Within r²SCAN+rVV10, a freestanding sheet of Sn2GeSe6 (P-31m, trigonal) (number of layers: 1) is found to have an electron affinity (EA) of 5.41 eV. Within HSE, a (110) surface slab of AlAs (thickness of about 8 Å, with substitution of the outermost As by P) is found to have an electron affinity (EA) of 4.09 eV. Within HSE06@PBE, a (100)-oriented surface of Rb2S3 (Cmc21, orthorhombic) (slab thickness = 14.7 Å) is found to have an electron affinity (EA) of 2.76 eV. The (001) surface of TlI (Fm-3m) (10.7 Å film) was studied in SCAN, where its electron affinity (EA) equals 2.97 eV. Measurements on TlI (Cmcm) find an electron affinity of 3 eV. A freestanding sheet of Ga2TeSe (P3m1, trigonal) (number of layers: 1) was studied in PBE+D3+SOC (remark: doubtful), where its electron affinity (EA) equals 4.15 eV. Within PBEsol+D3, a (100)-oriented surface of HgMg2SeTe2 (Imm2, orthorhombic) (slab thickness = 6.7 Å) is found to have an electron affinity (EA) of 3.54 eV. Within HSE06@PBE, a freestanding sheet of β-GaSe (P63/mmc, hexagonal) (number of layers: 1) is found to have an electron affinity (EA) of 3.45 eV. In experiments on GaSe (phase not stated), the electron affinity is 3.35 eV. Within HSEsol, Cl(O) (site 2 of 2) in a sheet of MoO2Br2 (x_Cl = 25%) is found to have an electron affinity (EA) of 5.74 eV. The (110) surface of rock-salt CaSe (Fm-3m) (4.2 Å film) was studied in LDA, where its electron affinity (EA) equals 2.70 eV. When CaSe (Fm-3m) is measured, the electron affinity is 2.32 eV (temperature dependence of conductivity and thermionic emission). A (010)-oriented surface of Hg2ZnTe3 (Imm2, orthorhombic) (slab thickness = 6.9 Å) was studied in HSEsol, where its electron affinity (EA) equals 3.87 eV. The (010) surface of PdSeS (P21/c) (5.7 Å film) was studied in GGA-PBEsol, where its electron affinity (EA) equals 4.68 eV. Within PBE0, a (110)-oriented surface of half-Heusler ScNiSb (F-43m, cubic) (slab thickness = 10.7 Å) is found to have an electron affinity (EA) of 3.31 eV. Within r²SCAN, a (010)-oriented surface of Al5GaSb6 (Cm, monoclinic) (slab thickness = 19.8 Å) is found to have an electron affinity (EA) of 4.06 eV. A freestanding sheet of Sb4Te5Se was studied in PBE+D3 (remark: doubtful), where its electron affinity (EA) equals 4.17 eV. Within TPSS, a (11-20)-oriented surface of In3GaAlAs5 (R3m, rhombohedral) (slab thickness = 4.2 Å) is found to have an electron affinity (EA) of 3.54 eV. A freestanding sheet of Ge2SeTe (Pmc21, orthorhombic) (number of layers: 1) was studied in optB88-vdW (remark: doubtful), where its electron affinity (EA) equals 3.53 eV. Within r²SCAN, a (110)-oriented surface of NaAgO (F-43m, cubic) (slab thickness = 4.0 Å) is found to have an electron affinity (EA) of 3.88 eV. Within GGA-PBEsol, a (010)-oriented surface of TiGeO4 (Cmmm, orthorhombic) (slab thickness = 16.3 Å) is found to have an electron affinity (EA) of 6.79 eV. Within LDA, a (111)-oriented surface of diamond cubic Si (Fd-3m, cubic) (9.4 Å thick hydrogen-passivated film) is found to have an electron affinity (EA) of 3.68 eV. Ti(Bi) (site 2 of 2) in a sheet of GeBi2Te4 (substitution level 1/8) was studied in r²SCAN (remark: doubtful), where its electron affinity (EA) equals 4.39 eV. A (110)-oriented surface of Ge-IV (4.9 Å thick hydrogen-passivated film) was studied in PW91, where its electron affinity (EA) equals 3.59 eV. Within GGA-PBE, the (11-20) surface of Al3As2Sb (P3m1) (6.3 Å film) is found to have an electron affinity (EA) of 4.96 eV. Within r²SCAN+D3(BJ)-ATM, a freestanding sheet of InGaSe2 (Pm, monoclinic) (2 layers thick) is found to have an electron affinity (EA) of 4.22 eV. A freestanding sheet of HfSSe (P2/m, monoclinic) (2 layers thick) was studied in LDA, where its electron affinity (EA) equals 5.54 eV. A (11-20)-oriented surface of MgZnO2 (P3m1, trigonal) (slab thickness = 6.6 Å) was studied in GGA-PBE, where its electron affinity (EA) equals 3.62 eV. The (100) surface of KAuS (Cmcm) (12.5 Å film) was studied in r²SCAN, where its electron affinity (EA) equals 2.18 eV. Within GGA-PBEsol, a (11-20)-oriented surface of MgZn3O4 (P3m1, trigonal) (slab thickness = 4.9 Å) is found to have an electron affinity (EA) of 3.97 eV. Within PBE0@PBE, a (100)-oriented surface of GeSiO4 (Cmmm, orthorhombic) (slab thickness = 15.3 Å) is found to have an electron affinity (EA) of 4.10 eV. Within PBE0@PBE, the (0001) surface of InGaO3 (R-3) (4.7 Å film) is found to have an electron affinity (EA) of 3.27 eV. A (100)-oriented surface of t-ZrO2 (slab thickness = 7.2 Å) was studied in TPSS, where its electron affinity (EA) equals 2.20 eV. In the lab, ZrO2 (phase not stated) shows an electron affinity of 2.5 eV. Within PBE+D3(BJ), a freestanding sheet of BiSbTe3 (P2/m, monoclinic) (2 layers thick) is found to have an electron affinity (EA) of 4.34 eV. Within LDA, a freestanding sheet of InGaS2 (P3m1, trigonal) (3 layers thick) (remark: doubtful) is found to have an electron affinity (EA) of 4.70 eV.